Calculated properties

At the DFT (PBEsol) level, monoclinic BiAuSr₂O₆ in C2/m ((010)-plane biaxial strain: +0.8%) (remark: without LO-TO splitting) shows a highest zone-center phonon frequency of 659 cm-1.
According to DFT (r2SCAN), trigonal GeSi₃ in P3m1 (remark: without LO-TO splitting) has a highest zone-center phonon frequency of 499 cm-1. Measurements on Si0.75Ge0.25 (diamond-type random alloy, Fd-3m) find a highest zone-centre phonon of 502 cm⁻¹ (film, 300 K, Raman scattering).
At the MACE-MPA-0 (machine-learned potential) level, monoclinic GaCdNaTe₃ in Cm (remark: without LO-TO splitting) shows a highest zone-center phonon frequency of 195 cm-1.
At the DFT (PBEsol) level, orthorhombic VNb₄N₅ in Amm2 (remark: without LO-TO splitting) shows a highest zone-center phonon frequency of 588 cm-1.
According to PET-OMat-S (machine-learned potential), orthorhombic ZnPdRuY₂ in Imm2 (remark: without LO-TO splitting) has a highest zone-center phonon frequency of 220 cm-1.
At the DFT (r2SCAN) level, CrB-type ScSi (uniaxial strain ∥ [010]: -3%) (remark: without LO-TO splitting) shows a highest zone-center phonon frequency of 412 cm-1.
According to DFT (PBEsol), rhombohedral AuCaH₃ in R3m (remark: without LO-TO splitting) has a highest zone-center phonon frequency of 1718 cm-1.
According to r2SCAN+D4, hexagonal GaInO₃ in P6₃/mmc (uniaxial strain ∥ [11-20]: -2.25%) (remark: without LO-TO splitting) has a highest zone-center phonon frequency of 680 cm-1.
According to HISS, cubic Cu₄PdCa in F-43m (remark: without LO-TO splitting) has a highest zone-center phonon frequency of 269 cm-1.
At the PET-MAD-S 1.6 (machine-learned potential) level, cubic MgCaCs₂F₆ in Fm-3m (remark: without LO-TO splitting) shows a highest zone-center phonon frequency of 426 cm-1.
According to DFT (r2SCAN), CdHgSTe in R3m (-3.6% biaxial strain in the (10-10) plane) (remark: without LO-TO splitting) has a highest zone-center phonon frequency of 292 cm-1.
According to PET-OMAD-S (machine-learned potential), TaVGe in P4/nmm (remark: without LO-TO splitting) has a highest zone-center phonon frequency of 315 cm-1.
At the DFT (PBEsol) level, orthorhombic TaW₂Si₆ in Fmmm (remark: without LO-TO splitting) shows a highest zone-center phonon frequency of 420 cm-1.
At the DFT (PBEsol) level, orthorhombic W₂MoN₆ in C222 (at a pressure of 0.5 GPa) (remark: without LO-TO splitting) shows a highest zone-center phonon frequency of 1177 cm-1.
According to r2SCAN+rVV10, rhombohedral Ge₂S₃ in R-3 (remark: without LO-TO splitting) has a highest zone-center phonon frequency of 314 cm-1.
At the DFT (PBEsol) level, Pt7In in Fm-3m (remark: without LO-TO splitting) shows a highest zone-center phonon frequency of 205 cm-1.
According to DFT (r2SCAN), tetragonal AlB₂As₃ in I-4m2 (remark: without LO-TO splitting) has a highest zone-center phonon frequency of 656 cm-1.
At the DFT (r2SCAN) level, MgAl2HfO6 in R3 (on the lattice of MgSc2HfO6) (remark: without LO-TO splitting) shows a highest zone-center phonon frequency of 621 cm-1.
According to vdW-DF2, monoclinic CsH₂N in Cm ((100)-plane biaxial strain: -1%) (remark: without LO-TO splitting) has a highest zone-center phonon frequency of 3290 cm-1.
According to DFT (PBEsol), rhombohedral Cd₂YSbO₆ in R3 (remark: without LO-TO splitting) has a highest zone-center phonon frequency of 687 cm-1.
According to DFT (r2SCAN), CdMgPt2Al in I-4m2 (remark: without LO-TO splitting) has a highest zone-center phonon frequency of 397 cm-1.
At the vdW-DF3-opt2 level, tetragonal LaMg₂Sr in P4/mmm (remark: without LO-TO splitting) shows a highest zone-center phonon frequency of 183 cm-1.
According to DFT (r2SCAN), trigonal AlGa₄InP₆ in P3m1 (remark: without LO-TO splitting) has a highest zone-center phonon frequency of 462 cm-1.
According to DFT (PBEsol), MoPd3Zn2 in P4/mmm (remark: without LO-TO splitting) has a highest zone-center phonon frequency of 221 cm-1.